Calculated properties

| compound | symmetry | system | method | remark | maximum zone-center phonon frequency (no LO-TO splitting) [cm-1] | observed |
|---|---|---|---|---|---|---|
| InSbS3 | C2/m | under biaxial strain of +1% in the (100) plane | PET-MAD-S 1.6+D3(BJ) (machine-learned potential) | without LO-TO splitting | 317 | - |
| Ca3MgO4 | Cmmm | uniaxial ε_[001] = +1.6%, ε⊥ = 0 | r2SCAN | without LO-TO splitting | 527 | - |
| 2H-SiGe | - | at 1 GPa | PBEsol | without LO-TO splitting | 409 | Si0.5Ge0.5 (diamond-type random alloy, Fd-3m): highest zone-centre phonon 490 cm⁻¹ (film, 300 K, Raman scattering) |
| pyrochlore lutetium titanate | - | [001] axis strained uniaxially by -0.5% | PBEsol | without LO-TO splitting | 791 | - |
| BaCu4As2 | Cmmm | - | r2SCAN | without LO-TO splitting | 248 | - |
| ZrSn2S2Se4 | P3m1 | - | PET-OMat-S+D3(BJ) (machine-learned potential) | without LO-TO splitting | 315 | - |
| H2SeCl | P1 | at 2 GPa | rVV10 | without LO-TO splitting | 2224 | - |
| AuInTe4 | C2/m | biaxially strained by +3% in the (001) plane, cell otherwise fixed | HSE06 | without LO-TO splitting | 185 | - |
| SrAu2In5 | C2/m | - | HSE06 | without LO-TO splitting | 163 | - |
| KAuCl2 | R-3m | - | PET-OMat-S (machine-learned potential) | without LO-TO splitting | 326 | - |
| ScAl3N4 | Amm2 | at 5 GPa | PBEsol | without LO-TO splitting | 739 | - |
| MgCuO2 | Cmme | [010] axis strained uniaxially by +1.5% | HSE06 | without LO-TO splitting | 535 | - |